Simulation summary

When C substituting for N (site 1 of 4) in Hf5ZrN6 (P2/m) (8.33% C) is calculated with r2SCAN, the DOS within ~0.4 eV of EF is 0.277 states/eV per atom.
We ran PBE on the In1 Ni3(111) surface (Pm-3m) (8.6 Å film) and found that its calculated band gap Eg is 0.00 eV. In the lab, bulk In1 Ni3 (P63/mmc) shows a band gap of 0 eV (a metal, no gap).
When ZnCdSn2O6 (R3) is calculated with MACE-MPA-0 (machine-learned potential), the Voigt–Reuss–Hill shear modulus is 35.58 GPa, the E_VRH is 97.75 GPa, the frequency of the highest optical mode at Γ in the computed cell is 585.1 cm^-1, the mixing energy relative to CdSnO3 and ZnSnO3 in the R-3 structure is 7.640 meV per atom, the Poisson's ratio νH in the Hill approximation is 0.374 and the longitudinal acoustic velocity (polycrystalline average) is 5.129 km/s.
We ran Stillinger-Weber (force field) on Cd1 Hg1 S1 Se1 (P3m1) and found that its cell volume per atom is 26.4 Å^3/atom.
We ran PET-MAD-S 1.6 (machine-learned potential) on Hf1 N4 Ti1 Zr2 (P4/mmm) and found that its elastic stiffness c44 is 100.0 GPa and its Poisson's ratio νH in the Hill approximation is 0.247.
We ran PBE on a (11-20) film of WN (about 7 Å thick, with Cr for the outermost W) and found that its total magnetic moment per atom is 0.49 Bohr magnetons per atom.
When Mn replacing Fe (Mn_Fe) (site 2 of 2) in Fe2 O14 P4 Sr1 (P-1) (1 in 4) is calculated with PBE (remark: not the ground state), the total spin magnetic moment of the cell is 19 Bohr magnetons and the highest spin moment of any atom is 3.816 Bohr magnetons.
We ran SCAN on the Si1 Sn1(0001) surface (P-6m2) (7.0 Å film, hydrogen-capped) and found that its E_vac − E_VBM is 4.69 eV.
We ran PBEsol on the (11-20) surface of TiNbCN (R3m) (4.6 Å film) and found that its work function Φ is 3.87 eV.
When the (010) surface of Ir2Se3 (Pbcn) (12.6 Å film) is calculated with PBE, the E_vac − E_VBM is 5.04 eV.
We ran GFN1-xTB (tight binding) on Ge1 N4 Si2 (I-42d) and found that its cell volume per atom is 10.9 Å^3/atom.
We ran r2SCAN on the (010) surface of Ni2GeSi (Pmc21) (11.3 Å film) and found that its work function Φ is 4.38 eV.
We ran r2SCAN on Al1 Ga1 In2 O6 (Cm) (remark: doubtful: it includes the strain energy of another functional's geometry) and found that its formation energy from the elements is -2.28 eV per atom.
We ran r2SCAN on Al replacing Sn (Al_Sn) (next to 3 S and 3 Se) in S5 Se3 Sn4 (R3m) (1 in 8) and found that its unit-cell parameter a is 7.433 Å, its lattice parameter c is 18.41 Å, its mean distance between the dopant and its 6 nearest neighbours is 2.530 Å and its volumetric strain based on volume per atom is -2.298 %.
We ran PBEsol on a neutral Cu vacancy (V_Cu) in Cu1 O2 Zn1 (P3m1) (36-atom cell, from the pure elements) (remark: doubtful: it includes the strain energy of another functional's geometry) and found that its defect formation enthalpy ΔHf is 1.86 eV.
We ran AM05 on N8 Si3 Sn3 (Pm) and found that its calculated largest gap near EF is 1.528 eV and its calculated E_LUMO − E_HOMO is 1.528 eV.
When a 2D sheet of Ga3 In1 Se4 (Cm) (2 layers) is calculated with PBE+D3(BJ), the avg. NN distance rNN is 2.492 Å, the thickness excluding van der Waals radii is 13.16 Å and the average interlayer spacing is 8.074 Å.
When Sb substituting for S in a sheet of HfS2 (7.14% Sb) is calculated with HSE06 (remark: doubtful), the calculated largest gap near EF is 0.674 eV and the total spin magnetic moment of the cell is 1 Bohr magnetons.
We ran rSCAN on a 2D sheet of S1 Sb2 Te2 (remark: doubtful) and found that its E_vac − E_VBM is 5.89 eV.
When a neutral native Zr interstitial (Zr_i) in Hf1 O8 Ti1 Zr2 (I-4) (24-atom cell) is calculated with HSE06, the calculated largest gap near EF is 2.942 eV and the calculated E_LUMO − E_HOMO is 0.647 eV.
We ran PBE on the Co1 Fe1 Si4(11-20) surface (R-3m) (3.8 Å film) (remark: doubtful) and found that its work function Φ is 4.75 eV.
When Fe replacing Ti (Fe_Ti) in N3 P1 Ti1 (Amm2) (1 in 6) is calculated with PBEsol (remark: doubtful: the moment doesn't fit the electron count, so bands are partly filled on this k-mesh), the calculated largest gap near EF is 0.284 eV and the calculated E_LUMO − E_HOMO is 0.000 eV.
We ran PBEsol on a neutral Te vacancy (V_Te) in a sheet of Hf3 S2 Se2 Te2 (27-atom cell) and found that its DOS within ~0.4 eV of EF is 0.311 states/eV per atom.
We ran PBEsol on the zinc-blende GaAs(110) surface (F-43m) (8.0 Å film) and found that its E_vac − E_VBM is 4.96 eV. Measurements on it find an ionisation energy of 5.5 eV (zinc blende, single crystal, (110) face, cleaved in UHV).